DFT results

At the PBEsol level, Ag1 Au1 K2 O2 (space group C2/m) (remark: doubtful) shows an electron band mass of 0.71 m_0.
At the BEEF-vdW level, Fe4 Pd2 Pt3 (space group C2/m) (remark: doubtful: it includes the strain energy of another functional's geometry) shows an E$_f$ of -0.12 eV per atom.
According to r2SCAN, Hf3 Pd1 (space group Pm-3n) has a mean density of states in a window of roughly ±0.2 eV centred on E$_F$ of 1.114 states/eV per atom, a VRH shear modulus G of 33.04 GPa, a VRH Young's modulus of 91.73 GPa, an elastic stiffness constant C$_{11}$ of 213.4 GPa, an elastic stiffness constant C$_{12}$ of 97.87 GPa and an elastic stiffness constant C$_{44}$ of 22.32 GPa.
At the MACE-MPA-0 (machine-learned potential) level, a sheet of As2Se3 (-1.2% biaxial strain in its plane) (remark: without LO-TO splitting) shows an ω$_{max}$(Γ) of 254 cm⁻¹.
At the LDA level, TiZnAl (space group P63/mmc) shows a volume per atom of 14.7 Å3/atom.
At the LDA level, a two-dimensional structure of Bi2 Ge2 Se5 (-0.5% biaxial strain in its plane) shows a strain energy of 0.468 meV/atom and a mean in-plane stress (σ$_{xx}$ + σ$_{yy}$)/2 (negative in compression) of -0.846 N/m.
According to PBEsol, Mg1 Sr2 Te3 (space group P-3m1) (P-3m1 order with 17% unlike pairs) has an energy per atom referenced to the P-3m1-ordered phase with 33% unlike pairs of 3.837 meV/atom.
At the GAM level, ThSi2-type YSi2 (space group I41/amd) shows an E$_f$ of -0.45 eV per atom.
At the PBEsol level, chalcopyrite ZnSnP$_2$ (space group I-42d) (+2% biaxial strain in the (001) plane, other dimensions held) shows a calculated direct gap E$_g$,dir of 0.569 eV. Experiment gives unstrained ZnSnP2 (chalcopyrite, I-42d) a band gap of 1.64 eV (photoelectrochemical measurement).
According to r2SCAN, KGdTe2 (space group R-3m) has an elastic stiffness constant C$_{44}$ of 19.84 GPa, a maximum site-projected spin moment of 7.030 Bohr magnetons, a ν$_H$ of 0.239, a longitudinal sound speed in the polycrystalline material of 3.238 km s⁻¹, a transverse elastic wave velocity in the polycrystal of 1.896 km s⁻¹ and a Debye temperature Θ$_D$ from the average sound velocity of 189.0 K.
According to RPA@PBEsol, Mn1 Zr2 (space group I4/mmm) (remark: doubtful: it includes the strain energy of another functional's geometry) has an E$_f$ of -0.01 eV per atom.
According to r2SCAN, Cd1 Mg2 Zr1 (space group P4/mmm) (remark: without LO-TO splitting) has an ω$_{max}$(Γ) of 276 cm⁻¹.
According to r2SCAN-L, Au2AlBSe4 (space group I-4) has an E$_f$ of -0.23 eV per atom.
At the PBEsol level, Pt1 Sn1 Y1 (space group F-43m) shows a mean density of states in a window of roughly ±0.2 eV centred on E$_F$ of 1.079 states/eV per atom, a Fermi velocity averaged over the Fermi surface of 2.900 10⁵ m/s, a VRH shear modulus G of 35.26 GPa, a VRH Young's modulus of 95.05 GPa, an elastic stiffness constant C$_{11}$ of 166.3 GPa and an elastic stiffness constant C$_{12}$ of 73.05 GPa.
According to rev-vdW-DF2, Hf3 S3 Se7 Sn2 (space group P3m1) has a calculated direct gap E$_g$,dir of 0.778 eV.
According to SevenNet-0 (machine-learned potential), Al2 B6 Fe6 Ga1 (space group C2/m) has a volume per atom of 9.3 Å3/atom.
At the HSE06 level, As3 Ga2 In2 P1 (space group Cmm2) shows a unit cell dimension a of 8.225 angstrom, a b-axis lattice constant of 8.249 angstrom, a lattice parameter c of 5.870 angstrom, a theoretical density of 5.210 g/cc and an average nearest-neighbour interatomic distance of 2.476 angstrom.
At the PET-OMAD-S (machine-learned potential) level, α-B (space group R-3m) shows a volume per atom of 7.2 Å3/atom. Measurements on it find a volume of 7.32 Å³/atom (diffraction).
At the MACE-MPA-0 (machine-learned potential) level, ScZr2In3 (space group Cmmm) shows a VRH shear modulus G of 44.64 GPa, a VRH Young's modulus of 114.2 GPa, a ν$_H$ of 0.280, a longitudinal sound speed in the polycrystalline material of 4.527 km s⁻¹, a transverse elastic wave velocity in the polycrystal of 2.504 km s⁻¹ and a Debye temperature Θ$_D$ from the average sound velocity of 295.4 K.
At the r2SCAN level, Pb2 S4 Sn1 Zn1 (space group Pm) shows a volume per atom of 28.2 Å3/atom.
According to PBEsol, Ac2 H2 Se1 Te1 (space group P-3m1) (on the lattice of Ac2SeTeF2) has a bulk modulus B of 52 GPa.
At the r2SCAN+SOC level, Sn1 Te2 (space group Pa-3) (remark: doubtful) shows a mean density of states in a window of roughly ±0.4 eV centred on E$_F$ of 0.478 states/eV per atom.
According to LAK, Si1 Ta1 V1 (space group P4/nmm) has an E$_f$ of -0.62 eV per atom.
At the r2SCAN level, Co1 Mn5 Ni1 (space group R3m) (-1% biaxial strain in the (0001) plane) shows a unit cell dimension a of 2.419 angstrom, a lattice parameter c of 42.28 angstrom, a theoretical density of 9.119 g/cc, an average nearest-neighbour interatomic distance of 2.411 angstrom, a minimum distance from Co to its nearest neighbors of 2.401 angstrom and a maximum first-shell bond length around cobalt of 2.480 angstrom.